Computed values

tetragonal ordered Zn0.5Cd0.5S (space group P4/mmm) (superlattice with 3/3 periodicity) was studied in HSE03, where its calculated band gap equals 0.5 eV.
Within vdW-DF-cx, trigonal ordered HfNbCSe0.5S0.5 (space group P3m1) (superlattice with 2/2 periodicity) is found to have a calculated band gap of 0.0 eV.
orthorhombic Hf4RuRh3 (space group Amm2) was studied in r2SCAN+D3(BJ), where its calculated band gap equals 0.0 eV.
triclinic ordered Ba0.5Sr0.5O2 (space group P-1) (superlattice with 2/2 periodicity) was studied in evGW0@r2SCAN (remark: doubtful: the cells may differ in a second way, such as a distortion that only some of them made, so their differences needn't come from the stated change), where its calculated band gap equals 4.7 eV.
orthorhombic VAu2 (space group Immm) was studied in DFT-PBEsol, where its calculated band gap equals 0.0 eV.
rhombohedral CdZn5S6 (space group R3) was studied in TASK, where its calculated band gap equals 3.6 eV.
tetragonal V2FeRu (space group P4/mmm) (superlattice with 1/1 periodicity) was studied in TM, where its calculated band gap equals 0.0 eV.
Within DFT (LDA), hexagonal TiS (space group P-6m2) is found to have a calculated band gap of 0.0 eV.
Within DFT-HSE06, tetragonal Ca2LaGeN (space group P4/mmm) is found to have a calculated band gap of 0.0 eV.
Rb2K2AgAuP2 (space group Pm) (2 + 2 superlattice) was studied in DFT-HSE06, where its calculated band gap equals 1.7 eV.
orthorhombic PNCl2 (space group Cmc2_1) was studied in HSE06+D3, where its calculated band gap equals 6.1 eV.
tetragonal Rb2Cd2SbBi (space group P4mm) was studied in LAK, where its calculated band gap equals 0.0 eV.
Within DFT-HSE06, tetragonal Ga2VPO8 (space group P-4) (superlattice with 1/1 periodicity) is found to have a calculated band gap of 5.4 eV.
Within DFT-HSE06, Fe2Pt3Co (space group P4/mmm) is found to have a calculated band gap of 0.0 eV.
NaCl-type InSe was studied in HSE12s, where its calculated band gap equals 0.0 eV. As measured, InSe (phase not stated) has a band gap of 1.27 eV (single crystal, n-type, long-wavelength photoresponse cut-off, photocurrent spectrum cut-off).
Within HSE12s, cubic antiperovskite Ca3GeO (space group Pm-3m) is found to have a calculated band gap of 0.5 eV. Measurements on Ca3GeO (Imma) find a band gap of 0.8 eV (powder, diffuse reflectance).
Within TM, tetragonal Hf2CrCd (space group P4/mmm) is found to have a calculated band gap of 0.0 eV.
cubic KRuO3 (space group Pm-3m) was studied in LDA (VWN), where its calculated band gap equals 0.0 eV.
orthorhombic ordered Ba0.5Sr0.5Se0.25S0.25Te0.5 (space group Pmm2) (superlattice with 1/1 periodicity) was studied in r2SCAN0, where its calculated band gap equals 3.3 eV.
Within HISS, orthorhombic Sc6Ru4FeCo (space group Pmma) (superlattice with 2/2 periodicity) is found to have a calculated band gap of 0.0 eV.
Within MS-PBEl, triclinic ordered Si0.5Ge0.5SeS (space group P1) (superlattice with 1/1 periodicity) is found to have a calculated band gap of 2.3 eV.
Within HSE06+D3, a 2D form of Po2Bi2S (bilayer, 0° twist, Po atop S) is found to have a calculated band gap of 0.7 eV.
Within DFT-r2SCAN, monoclinic AgAl (space group P2_1/m) is found to have a calculated band gap of 0.0 eV.
Within AM05, monoclinic ordered Cs0.5Rb0.5CuS0.5Se0.5 (space group Cm) (superlattice with 2/2 periodicity) is found to have a calculated band gap of 1.8 eV.
Within DFT-PBEsol, orthorhombic MgFePdPt (space group Pmmm) (superlattice with 2/2 periodicity) is found to have a calculated band gap of 0.0 eV.
Within HSE12, tetragonal LaCo2BC (space group I4mm) is found to have a calculated band gap of 0.0 eV.
orthorhombic Mn3Co (space group Pmmn) was studied in DFT-r2SCAN, where its calculated band gap equals 0.0 eV.
Au2Al (space group Pnma) was studied in HSE12, where its calculated band gap equals 0.0 eV. When Au2Al (phase not stated) is measured, the band gap is 0 eV (metallic, no gap).
monoclinic Hf2CuPd (space group P2_1/m) (superlattice with 4/4 periodicity) was studied in DFT-r2SCAN, where its calculated band gap equals 0.0 eV.
rhombohedral Zr3Ta3Ir2 (space group R32) was studied in HSE03, where its calculated band gap equals 0.0 eV.
MgZnSe2 (space group P-421m) (2 + 2 superlattice) was studied in DFT-HSE06, where its calculated band gap equals 3.1 eV.
Within rev-vdW-DF2, rhombohedral CaPbTl2Se2Br2 (space group R3m) (superlattice with 1/1 periodicity) is found to have a calculated band gap of 1.1 eV.